DFT results

When BaFe2Al9 (P6/mmm) is measured, a = 8.013, c = 3.934 Å (single crystal, 295 K, single-crystal XRD). According to DFT-PBE, BaFe2Al9 (space group P6/mmm) has a lattice constant a of 8.003 Å and a lattice constant c of 3.937 Å.
According to SevenNet-0 (machine-learned potential), In3GaN4 (space group Pm) has a volume of 14.9 Å³/atom.
According to vdW-DF2, a (100) slab of LaIrSi3 (space group I4mm) (8.6-Å-thick slab) (remark: doubtful: it includes the strain energy of another functional's geometry) has a surface energy of 0.94 J/m2.
According to PET-OMat-S (machine-learned potential), CuPt-ordered GaAlAs2 has an energy of formation of -0.41 eV/atom.
According to DFT-r2SCAN, a (110) slab of MgZnSe2 (space group P4/mmm) (10.9-Å-thick slab) has an ionization energy of 5.34 eV.
At the PET-OMAD-S (machine-learned potential) level, the (001) surface of C49 HfSi2 (space group Cmcm) (5.5 Å film) shows a surface energy of 1.83 J/m2.
At the DFT-PBEsol level, BaCa2As2 (space group Cmc21) shows a volume of 30.1 Å³/atom.
At the r2SCAN+D3(BJ) level, W2S3Se (space group Pm) shows a lattice constant a of 6.569 Å, a lattice constant b of 3.203 Å, a lattice constant c of 11.08 Å, a density of 8.057 g/cm³, a mean distance to the nearest neighbour of 2.423 Å and a β of the conventional cell of 106.3 °.